Within N12, K4CuP2 [R-3m] is found to have a density of states within about 0.4 eV of the Fermi level of 0.556 states/eV per atom, a spin polarisation near the Fermi level of -26.54 % and a largest spin moment on one atom of 0.163 μB.
The (100) face of RbLi2F3 [I4/mmm] (d_slab = 3.9 Å) was studied in WC, where its ionization potential equals 6.81 eV.
Within GGA-PBEsol, Au2SnSb [R3m] is found to have a lowest optical phonon at the zone centre (negative if imaginary) of 65.08 cm⁻¹.
Within DFT-LDA, the (010) face of In3Al2NP4 [Cm] (d_slab = 5.9 Å) is found to have a theoretical band gap of 0.77 eV.
Ca6AuSb2 [P-62m] was studied in GGA-PBEsol, where its bulk modulus equals 40 GPa.
Within GGA-PBEsol, BaMoSbO6 [P312] is found to have an energy of formation of -2.09 eV per atom.
The (001) surface of AgCu3In [P-1] (6.1 Å film) was studied in HSE, where its theoretical band gap equals 0.00 eV.
The (100) surface of Au4GaSnSb2 [I4/mmm] (8.4 Å film) was studied in GGA-PBEsol, where its work function equals 4.48 eV.
Within N12, a neutral Bi-on-La antisite defect (site 1 of 3) in La7Bi3N2 [I4/mmm] (24-atom simulation cell, with respect to the elemental phases) (remark: doubtful: it includes the strain energy of another functional's geometry) is found to have a defect formation energy of 0.12 eV.
The (001) surface of rock-salt TaC [Fm-3m] (6.7 Å film) was studied in r2SCAN+rVV10 (remark: doubtful: it includes the strain energy of another functional's geometry), where its surface energy equals 1.97 J/m². Measurements on TaC (phase not stated) find a mean surface energy of 1.29 J/m² (1373 K).
Within DFT-LDA, Cd2SnO4 [C2/m] is found to have a volume of 12.9 Å³ per atom. In the lab, Cd2SnO4 (Pbam) shows a volume of 12.51 Å³/atom (diffraction).
Ca2TaPt3Si4 [P-4m2] was studied in r²SCAN, where its lattice constant a equals 4.111 Å and its lattice constant c equals 10.59 Å.